Calculations on SnSi₅C₆ (P3m1) with GW (G₀W₀@PBEsol) yield a computed E_g^dir of 3.248 eV. Calculations on β-silicon nitride (P6₃/m) with DFT (PBEsol) yield a density of 3.176 g cm⁻³, an average distance from each atom to its closest neighbor of 1.737 angstrom, a unit cell dimension a of 7.628 angstrom, a cell parameter along the c axis of 2.912 angstrom and a minimum pair distance r_min around Si sites of 1.734 angstrom. As measured, it has a density of 3200 kg/m³ (β) and a = 7.608, c = 2.911 Å (hexagonal, 298 K, hexagonal form with the shorter c axis). With PBE+D3, we obtain for rock-salt CaS (Fm-3m) (+1.5% biaxial strain in the (001) plane) a V/N of 23.5 A^3/atom. In experiments on unstrained CaS (Fm-3m), the volume is 23.03 Å³/atom (diffraction). Calculations on Fe3Co (Cmmm) with DFT (LDA) yield a net spin moment of 1.97 Bohr magnetons per atom. In the lab, Fe3Co (phase not stated) shows a saturation moment per atom of 2.5 μB (approximate peak value of Fe-Co alloys near this composition). With DFT (PBEsol), we obtain for AgPbSi (P6₃/mmc) a formation energy from the elements of 0.44 eV/atom. With DFT (PBE), we obtain for trigonal Te (P3121) (-1.5% biaxial strain in the (10-10) plane) a strain energy of 2.271 meV per atom and a half-trace of the in-plane stress tensor (compression negative) of -0.690 GPa. With DFT (PBEsol), we obtain for ScCo₃C (Pm3̄m) (remark: doubtful) an electronic DOS in a window of about ±0.2 eV centered on the Fermi energy of 0.351 states/eV per atom. Calculations on Au₂Pd₂SnSb (Pmm2) (using the Au₂In₂SnSb cell parameters) with DFT (PBEsol) yield a computed E_gap of 0.00 eV. With PET-OMat-S+D3(BJ) (machine-learned potential), we obtain for indium sulfide (In₂S₃) (R3̄m) (biaxially strained by -1.5% in the (0001) plane) (remark: without LO-TO splitting) a top zone-centre optical mode of 303 cm-1. In experiments on unstrained In2S3 (tetragonal defect spinel, I41/amd), the highest zone-centre phonon is 367 cm⁻¹ (Raman scattering). With DFT (PBEsol), we obtain for magnesium orthogermanate (Mg₂GeO₄) (Fd3̄m) (biaxially strained by -1% in the (110) plane) a strain energy of 2.316 meV per atom and a half-trace of the in-plane stress tensor (compression negative) of -3.590 GPa. Calculations on CH (P3̄m1) (shear strain of +1.5% between the [112̄0] and [11̄00] directions) with PBE+D3(BJ) yield an average distance from each atom to its closest neighbor of 1.109 angstrom, a minimum distance from C to its nearest neighbors of 1.109 angstrom and a d_max from C to its first coordination shell of 1.109 angstrom. With DFT (PBEsol), we obtain for ordered Ga₀.₅Al₀.₅P (P3m1) a unit cell dimension a of 3.847 angstrom, a cell parameter along the c axis of 6.333 angstrom, a density of 3.245 g cm⁻³ and an average distance from each atom to its closest neighbor of 2.359 angstrom. Calculations on LiNbO3-type lithium tantalate with DFT (PBE) yield a computed E_gap of 3.89 eV. In experiments on it, the band gap is 4.7 eV. With DFT (PBE), we obtain for a two-dimensional (2D) nanosheet of W₂Mo₂S₇Se (biaxial in-plane strain ε = +1%) a m_e* of 0.38 m₀. Calculations on Pt₂NiAg₂Cu₇ (Pmm2) (under biaxial strain of +2% in the (001) plane, other dimensions fixed) with EAM (force field) yield a strain energy of 7.367 meV per atom and a half-trace of the in-plane stress tensor (compression negative) of 4.406 GPa. Calculations on InGa₃AlN₅ (P1) (P1 atomic arrangement with 60% mixed pairs) with PET-OMAD-S (machine-learned potential) yield a V/N of 12.0 A^3/atom. Calculations on In₂CO (P6̄m2) with DFT (PBEsol) yield an electronic DOS in a window of about ±0.2 eV centered on the Fermi energy of 0.120 states/eV per atom, a Hill shear modulus of 42.30 GPa, a Young's modulus E in the Hill approximation of 113.6 GPa, an elastic stiffness c11 of 164.8 GPa, an elastic stiffness c12 of 122.3 GPa and an elastic stiffness c13 of 74.88 GPa. With rVV10+U, we obtain for Sr₂SnMnO₆ (P3̄m1) (remark: not the ground state) a net spin moment of 0.30 Bohr magnetons per atom. Calculations on SnPtS₂Te₂ (Cm) with DFT (PBEsol) yield a V/N of 25.9 A^3/atom. Calculations on Al₄B₃P₇ (Cm) (under biaxial strain of +1% in the (001) plane, other dimensions fixed) with PET-OMAD-S+D3(BJ) (machine-learned potential) yield a strain energy of 2.548 meV per atom and a half-trace of the in-plane stress tensor (compression negative) of 2.509 GPa. Calculations on FePdNi2 (R3m) with DFT (r2SCAN) yield a unit cell dimension a of 2.607 angstrom, a cell parameter along the c axis of 24.92 angstrom, a density of 9.500 g cm⁻³, an average distance from each atom to its closest neighbor of 2.509 angstrom, a minimum distance from Pd to its nearest neighbors of 2.607 angstrom and a d_max from Pd to its first coordination shell of 2.653 angstrom. Calculations on In₂AlSb₃ (I4̄m2) with rev-vdW-DF2 yield a V/N of 34.3 A^3/atom. With DFT (r2SCAN), we obtain for cubic cesium lead bromide (Pm3̄m) a V/N of 41.5 A^3/atom. Experiment gives CsPbBr3 (Pm-3m) a volume of 40.45 Å³/atom (diffraction). With DFT (LDA), we obtain for Pb₂CdS₃ (P3̄m1) a m_h* (harmonic average over directions) of 0.226 m₀. Calculations on BiCu₂Sn (Pmmn) with DFT (PBEsol) yield a V/N of 20.5 A^3/atom. Calculations on Fe₃Co₂Pd₅ (C2/m) (biaxially strained by -0.8% in the (100) plane) with EAM (force field) yield a V/N of 13.2 A^3/atom. Calculations on tetragonal lead titanate (P4mm) (uniaxial strain ε = +1.5% along [110]) with DFT (PBEsol) yield a computed E_gap of 1.87 eV. With DFT (PBEsol), we obtain for RbBr₂F (P4/mmm) a m_h* (harmonic average over directions) of 1.643 m₀, an elastic stiffness c11 of 27.28 GPa, an elastic stiffness c12 of 8.95 GPa, an elastic stiffness c13 of 6.81 GPa and an elastic stiffness c33 of 101.3 GPa. Calculations on Ru₄Pt₂NiAl₇ (P4mm) (uniaxial strain ε = -2.4% along [110]) with WC yield an electronic DOS in a window of about ±0.4 eV centered on the Fermi energy of 0.451 states/eV per atom. With PBEsol+U, we obtain for silver chromite (AgCrO₂) (C2/m) (using the NaCrO₂ cell parameters) a m_e* of 0.40 m₀. With PBE0, we obtain for ordered Si₀.₁₂₅Ge₀.₈₇₅ (Pmm2) (biaxially strained by +1% in the (100) plane) (remark: doubtful: the run may have ended in a false, metastable or unconverged electronic or spin state) a computed E_gap of 0.22 eV. Calculations on ordered In₀.₅Ga₀.₅Sb (P3m1) (biaxially strained by -1% in the (0001) plane) with WC yield a V/N of 31.7 A^3/atom.